Holes in rhombohedral RbBiF<sub>6</sub> (space group R-3) was studied in HSE06 with spin–orbit coupling (remark: The holes are so heavy that they may hop rather than move in bands, which the calculation assumes), where its highest power factor over relaxation time (300 K) equals 11 ×10¹⁰ W/(m K² s), its highest power factor over relaxation time (600 K) equals 11 ×10¹⁰ W/(m K² s) and its highest power factor over relaxation time (900 K) equals 11 ×10¹⁰ W/(m K² s). Within DFT-r2SCAN, monoclinic GaP<sub>3</sub>O<sub>9</sub> (space group P2<sub>1</sub>/c) is found to have a hole Frohlich coupling of 8.26. Within GW (G0W0 from r²SCAN), trigonal CuScS<sub>2</sub> (space group P3m1) is found to have a calculated band gap of 2.01 eV. In the lab, it shows a band gap of 1.8 eV (optical absorption). Within HSE06 with spin–orbit coupling, orthorhombic Ba<sub>2</sub>BiInS<sub>5</sub> (space group Cmc2<sub>1</sub>) is found to have a undoped carriers of each sign (900 K) of 5.4e+14 per cm³. CrGa2 (space group P4/mmm) was studied in DFT-r2SCAN (remark: With all its spins parallel, the crystal lies 187 meV per spin above this order in r2SCAN, which is far more than in the model. So its spins don't follow the model, and none of these values can be relied on), where its Curie Weiss temperature equals 657 K. Within HSE06 with spin–orbit coupling, electron carriers in hexagonal ordered Ba<sub>1.5</sub>Sr<sub>1.5</sub>SbN (space group P6<sub>3</sub>/mmc) is found to have a Seebeck coefficient at 300 K (doping 1e+21 per cm³) of -40 μV/K. XeF<sub>4</sub>(10-2) (P2<sub>1</sub>/c) deposited on Pb<sub>2</sub>ZrTiO<sub>6</sub>(100) (I4mm) [perovskite (110)] was studied in r²SCAN+rVV10, where its work of separation equals 1.91 J/m² and its interface dipole equals 2.60 eV. Within r²SCAN+rVV10, the Ti-terminated orthorhombic perovskite-type CaTiO<sub>3</sub>(010)–Zn(0001) interface (remark: this method failed a lab check: a work of adhesion's change between two substrates) is found to have a contact angle of 88 degrees. Within r²SCAN with spin–orbit coupling, ScCrI6 (space group P-31m) is found to have a magnetic anisotropy constant of 0.097 MJ/m³ and a magnetic anisotropy energy of 0.18 meV per magnetic atom. Within r²SCAN with spin–orbit coupling, tetragonal BaCoGe (space group P4/nmm) is found to have a magnetic anisotropy constant of 0.23 MJ/m³ and a magnetic anisotropy energy of 0.12 meV per magnetic atom. Within r²SCAN with HSE06 band edges, barium substituting for potassium in tetragonal KNaLaNbO<sub>5</sub> (space group P4/nmm) (in the growth environment that most promotes this defect) (remark: further charges may be stable) is found to have a formation energy with Fermi level at valence band top (charge 0) of 0.59 eV. LaOF(100) (P4/nmm) grown on Bi<sub>2</sub>S<sub>3</sub>(100) (Pnma) was studied in r²SCAN+rVV10 with HSE06 band edges, where its conduction offset (film less substrate) equals 3.81 eV.